Crystal; Space group; Case; measured; Theory; Remark; Calculated band gap [eV]
CoMgO2; Pmn21; -; -; HSE06; not the ground state; 2.67
GaP; P63mc; on the lattice of InP; unstrained GaP (phase not stated): band gap = 2.24 eV (indirect, fundamental absorption edge); HSE03; -; 0.38
Zn3Mg2O5; I-4m2; at 3 GPa; Zn0.6Mg0.4O (alloy, wurtzite, P63mc): optical gap = 4.35 eV (film, 298 K, direct-gap plot, excitonic edge, barrier layer, optical transmittance); PBE; -; 1.58
Pt8MoHf; P-1; +2.4% uniaxial strain along [001]; -; r²SCAN; -; 0.00
MoNbS4; P-6m2; +4.5% biaxial strain in the (0001) plane; -; rev-vdW-DF2; -; 0.00
ZnCdLi2P2; R3m; -1% biaxial strain in the (0001) plane; -; rSCAN; -; 1.51
HfWTi3C5; R3m; +1% uniaxial strain along [0001]; -; PBEsol; -; 0.00
Sb4S3SeTe2; -; 2D sheet, +1% uniaxial strain along a shortest lattice vector; -; PBEsol; -; 0.59
GeSiO4; Cmmm; on the lattice of TiSiO4; -; B3LYP; -; 4.73
LaTiO3; P-3m1; -; LaTiO3 (phase not stated): band gap = 0.2 eV (antiferromagnetic insulating state, below 125 K); PBEsol; -; 0.00
Ga3AlN4; P3m1; +0.5% biaxial strain in the (0001) plane; Al0.25Ga0.75N (alloy, amorphous): optical gap = 4.1 eV (film, from transmission cutoff near 300 nm, UV-visible transmission); HSE06@PBE; -; 3.81
Zr2HfSr3O9; P4/mmm; +2% uniaxial strain along [001]; -; PBEsol; -; 3.30
Al4Zn3Mg3N8; C2; +3% uniaxial strain along [010]; -; r²SCAN; -; 2.34
Zn2NiPd; P4/mmm; -0.8% uniaxial strain along [110]; -; PBEsol; -; 0.00
Rh2O3(II)-type In2O3; -; -; In2O3 (cubic, Ia-3): band gap = 2.6 eV (indirect, forbidden); r²SCAN; -; 1.56
rutile TiO2; P42/mnm; +0.75% biaxial strain in the (001) plane; unstrained TiO2 (rutile, P42/mnm): band gap = 3.0 eV (direct); GW (G0W0 from PBE); -; 3.19
GaSn2; Fm-3m; on the lattice of AgSn2; -; LDA; -; 0.00
cubic perovskite TiBaO3; -; +1.2% biaxial strain in the (001) plane; unstrained TiBaO3 (Pm-3m): band gap = 3.41 eV (thermal gap from high-temperature equilibrium conductivity (above 600 C), conductivity minimum vs PO2); HSE06; -; 2.92
Li2ZrWO6; R3; -; -; PBEsol; -; 3.25
K2TaNbO6; P4mm; -0.8% biaxial strain in the (001) plane; unstrained KTa0.5Nb0.5O3 (alloy): band gap = 3.6 eV; HSE06@PBE; -; 3.52
AlSbO4; P3121; -; -; HSE06@PBE; -; 4.44
ferroelectric TaLiO3; -; -; band gap = 4.8 eV (powder, UV-vis diffuse reflectance); r²SCAN+rVV10; -; 4.31
cubic perovskite SnPbO3; -; -; SnPbO3 (Fd-3m): band gap = 2.8 eV (powder, UV-vis diffuse reflectance); B3PW91; -; 3.00
InZn; Pmma; on the lattice of MgZn; -; PBE; -; 0.00
ZB InP; -; +1.5% biaxial strain in the (001) plane; unstrained InP (zincblende, F-43m): band gap = 1.34 eV (300 K, direct); PBE; -; 0.52
PdRuSi4; R-3m; on the lattice of RuCoSi4; -; PBEsol; -; 0.00
Cu5Li; P6/mmm; -; -; PBE; -; 0.00
Pd8Ge3Si; Pmm2; on the lattice of Ni8Ge3Si; -; LAK; -; 0.00
SnSSe; P3m1; +2.4% uniaxial strain along [1-100]; SnSSe (alloy, P-3m1): band gap = 1.59 eV (nanostructure, diffuse reflectance); PBE+D3(BJ); -; 0.51
cubic perovskite ZnRbF3; -; +1.5% biaxial strain in the (111) plane, other dimensions held; -; PW91; -; 3.62
MnPSe3; R-3; -; optical gap = 2.5 eV; LDA; not the ground state; 0.00
ZnCdSi2S6; R3; -; -; HSE06@PBE; -; 2.39